Simulation summary

gamma-TeO2 (P212121), +3% shear strain between [010] and [001] by HISS => computed smallest valence-to-conduction band gap at the same k-point 5.093 eV [experiment: unstrained TeO2 (alpha-TeO2 (paratellurite), P41212): smallest direct gap = 3.79 eV (powder, diffuse reflectance spectroscopy)]
α-CaF2, +2% [110] uniaxial strain by WC => computed smallest valence-to-conduction band gap at the same k-point 7.449 eV [experiment: unstrained CaF2 (Fm-3m): smallest direct gap = 12.1 eV (far-UV reflectance)]
Al2 B1 P3 (P3m1, No. 156) by DD-PBE0 => computed smallest valence-to-conduction band gap at the same k-point 1.920 eV
I6 In2 Rb1 Y1 (R3, No. 146) by HSE06 => computed smallest valence-to-conduction band gap at the same k-point 3.226 eV
Hf2 N2 S1 (P-3m1, No. 164), +1.5% [0001] uniaxial strain by HSE06 => computed smallest valence-to-conduction band gap at the same k-point 2.856 eV
InGaAlN3 (P3m1), +2% uniaxial strain along [0001], other dimensions held by PBEsol => computed smallest valence-to-conduction band gap at the same k-point 0.647 eV
Cd2 Hg4 S3 Se3 (P1, No. 1) by HSE06 => computed smallest valence-to-conduction band gap at the same k-point 0.679 eV
Ge1 Hf1 O8 Sn2 (Cmm2, No. 35) by HSE06 => computed smallest valence-to-conduction band gap at the same k-point 3.679 eV
Ga7 P1 Sb6 (I-4m2, No. 119), same cell size and shape as Al7PSb6 by HSE06 => computed smallest valence-to-conduction band gap at the same k-point 0.672 eV
Ba2 Br1 Ga1 O3 (P4/nmm, No. 129), same cell size and shape as Ba2InO3Br by PBEsol => computed smallest valence-to-conduction band gap at the same k-point 1.630 eV
GeSi7 (P-4m2), -4.5% uniaxial strain along [001] by HSEsol => computed smallest valence-to-conduction band gap at the same k-point 0.537 eV
AlSe (Pnnm) by DD-RSH-CAM => computed smallest valence-to-conduction band gap at the same k-point 2.672 eV
Cs1 Mg1 Sb1 (P4/nmm, No. 129) by GW (G0W0@r2SCAN) => computed smallest valence-to-conduction band gap at the same k-point 1.870 eV
AuIrS2 (R-3m) by LDA => computed smallest valence-to-conduction band gap at the same k-point 1.330 eV
Rb2LuAgCl6 (Fm-3m) by HSE06 => computed smallest valence-to-conduction band gap at the same k-point 5.584 eV
As1 In3 P2 (Imm2, No. 44) by rVV10 (remark: doubtful: the gap is so narrow that the bands may be crossed or inverted) => computed smallest valence-to-conduction band gap at the same k-point 0.138 eV
Ga2Al2P3As (P3m1) by r²SCAN => computed smallest valence-to-conduction band gap at the same k-point 1.620 eV
Hf1 S8 Si2 Ti1 (I-4m2, No. 119), -1.5% [100] uniaxial strain by HSE06 => computed smallest valence-to-conduction band gap at the same k-point 2.034 eV
zircon-type LuPO4, +3% [001] uniaxial strain by HSE06 => computed smallest valence-to-conduction band gap at the same k-point 7.841 eV [experiment: unstrained LuPO4 (I41/amd): optical gap = 8.6 eV (host exciton creation energy)]
ScIn2N3 (Imm2) by HSE06 => computed smallest valence-to-conduction band gap at the same k-point 2.162 eV
Ag1 Ca1 Sb1 (F-43m, No. 216) by B1WC => computed smallest valence-to-conduction band gap at the same k-point 1.053 eV
beta-AgAlO2, +3% [001] uniaxial strain by HSE06 => computed smallest valence-to-conduction band gap at the same k-point 2.587 eV
3R-GaSe, +2% [1-100] uniaxial strain by HSE06+D3 => computed smallest valence-to-conduction band gap at the same k-point 1.679 eV, E(ε) − E(0) 2.167 meV atom⁻¹, axial stress under uniaxial loading (tensile positive) 1.776 GPa [experiment: unstrained GaSe (R3m): band gap = 2.0 eV]
SrMg2As2 (P-3m1), +3% uniaxial strain along [0001] by B3LYP => computed smallest valence-to-conduction band gap at the same k-point 2.739 eV